DFT results

As measured, unstrained BaF2 (fluorite, Fm-3m) has a smallest direct gap of 11.0 eV (single crystal, Γ15-Γ1 interband transition, above exciton peak, reflection spectra). Within GGA-PBEsol, cubic BaF2 (Fm-3m) (+1.5% uniaxial strain along [110]) is found to have a theoretical smallest direct gap of 6.796 eV.

Experimentally, unstrained SiO2 (P42/mnm) has an optical gap of 8.75 eV (single crystal, 290 K, optical absorption threshold). α-quartz SiO$_{2}$ (P3$_{1}$21, trigonal) (under biaxial strain of +1% in the (0001) plane, other dimensions fixed) was studied in GGA-PBEsol, where its theoretical smallest direct gap equals 5.954 eV.

delafossite CuInO2 (R-3m) (at 3 GPa) was studied in GGA-PBEsol, where its theoretical smallest direct gap equals 0.862 eV.

Experimentally, CdTe (F-43m) has a band gap of 1.56 eV (0 K). Within DFT-LDA, zinc-blende CdTe is found to have a theoretical smallest direct gap of 0.450 eV.

In experiments on unstrained BAs (F-43m), the smallest direct gap is 4.12 eV (298 K, ellipsometry). cubic BAs (F-43m) (+3% biaxial strain in the (001) plane, other dimensions held) was studied in PBE+D3(BJ), where its theoretical smallest direct gap equals 2.959 eV.

Experimentally, Al0.5In0.5N (alloy, wurtzite, P63mc) has an optical gap of 2.56 eV (film, sputtered on sapphire, degenerate n-type 10^20-10^21 cm-3, Burstein-Moss shifted). Within GW (G₀W₀@PBE), trigonal InAlN$_{2}$ (indium aluminum nitride) (P3m1, trigonal) ((0001) in-plane biaxial strain of -0.8%) is found to have a theoretical smallest direct gap of 1.849 eV.

Experimentally, ZnSe (F-43m) has a band gap of 2.7 eV (p-type). Within GW (G₀W₀@PBE), zinc-blende ZnSe is found to have a theoretical smallest direct gap of 2.377 eV.

half-Heusler HfNiSi was studied in HSE, where its theoretical smallest direct gap equals 1.618 eV.

Within HSE06@PBE, LiBGeSe4 (I-4) is found to have a theoretical smallest direct gap of 3.106 eV.

In the lab, NaI (Fm-3m) at ambient pressure shows a band gap of 5.89 eV. cubic NaI (sodium iodide) (Fm$\bar{3}$m, cubic) (at 2 gigapascals) was studied in r²SCAN, where its theoretical smallest direct gap equals 4.836 eV.

elpasolite Cs$_{2}$NaYBr$_{6}$ was studied in r²SCAN, where its theoretical smallest direct gap equals 4.739 eV.

Within HSE, TiSiC2 (P3m1) (-1% uniaxial strain along [0001]) is found to have a theoretical smallest direct gap of 1.745 eV.

Measurements on ZnO (P63mc) find a band gap of 3.2 eV (300 K). B4 ZnO was studied in PBE0@PBE, where its theoretical smallest direct gap equals 3.324 eV.

In the lab, YTaO4 (C2/c) shows an optical gap of 5.0 eV (single crystal, absorption edge from Tauc plots of polarized transmittance). tetragonal YTaO$_{4}$ (yttrium tantalum oxide) (I$\bar{4}$m2, tetragonal) was studied in r²SCAN, where its theoretical smallest direct gap equals 3.579 eV.

Experiment gives RbF (Fm-3m) a band gap of 10.3 eV. rock-salt RbF (Fm-3m) was studied in DFT-LDA, where its theoretical smallest direct gap equals 5.890 eV.

In the lab, unstrained C (diamond, Fd-3m) shows a smallest direct gap of 7.4 eV (298 K). Within PBE0@PBE, cubic C (Fd$\bar{3}$m, cubic) ((001) in-plane biaxial strain of +1.6%) is found to have a theoretical smallest direct gap of 7.175 eV.

When unstrained SiC (cubic, F-43m) is measured, the smallest direct gap is 6.0 eV (300 K). 3C-SiC (F$\bar{4}$3m, cubic) ((110) in-plane biaxial strain of +4.5%) was studied in GFN1-xTB (tight binding), where its theoretical smallest direct gap equals 3.349 eV.

In the lab, InP (F-43m) shows a band gap of 1.29 eV (zincblende, 300 K). ZB InP was studied in GW (G₀W₀@PBE), where its theoretical smallest direct gap equals 1.168 eV.

Within MS2, rosiaite-type SrSb$_{2}$O$_{6}$ is found to have a theoretical smallest direct gap of 3.618 eV.

Measurements on unstrained BaSe (NaCl type, Fm-3m) find a smallest direct gap of 3.66 eV (single crystal, 2 K, direct gap at X point). B1 BaSe ((001) in-plane biaxial strain of -0.75%) was studied in GGA-PBE, where its theoretical smallest direct gap equals 2.166 eV.

Within HSE06@PBE, tetragonal GaAl$_{2}$P$_{3}$ (gallium aluminum phosphide) (I$\bar{4}$m2, tetragonal) is found to have a theoretical smallest direct gap of 2.594 eV.

Within HSEsol, cubic Cs2 I6 Te1 (Fm$\bar{3}$m, cubic) (at 1.5 gigapascals) is found to have a theoretical smallest direct gap of 2.112 eV.

K2PtBr4 (P4/mmm) (+2% biaxial strain in the (001) plane) was studied in HSE06@PBE, where its theoretical smallest direct gap equals 2.777 eV.

trigonal Mg1 S1 Se1 Zn1 (P3m1, trigonal) (under biaxial strain of -1.5% in the (0001) plane, other dimensions fixed) was studied in GLLB-SC, where its theoretical smallest direct gap equals 3.245 eV.